formula, space group, system, theory, volume [Å3/atom], experimental value
dicopper oxide, No. 166, -, PET-OMAD-S (machine-learned potential), 21, Cu2O (Pn-3m): volume = 12.97 Å³/atom (diffraction)
ordered In0.75Al0.25N, No. 6, "biaxial ε_∥ = +3%, (001) plane", GFN1-xTB (tight binding), 17, -
Mo2HfSi6, No. 21, -, DFT (PBEsol), 14, -
ordered Ge0.25Si0.75, No. 11, -, GFN1-xTB (tight binding), 23, -
AlGa2N3, No. 156, -, PET-MAD-S 1.6 (machine-learned potential), 11, -
CoFeK2Se4, No. 5, "biaxial ε_∥ = -1.2%, (001) plane", MACE-MPA-0 (machine-learned potential), 26, -
AlScSi, No. 187, -, r2SCAN meta-GGA, 18, -
ordered GaSe0.5S0.5, No. 187, -, DFT-LDA, 22, -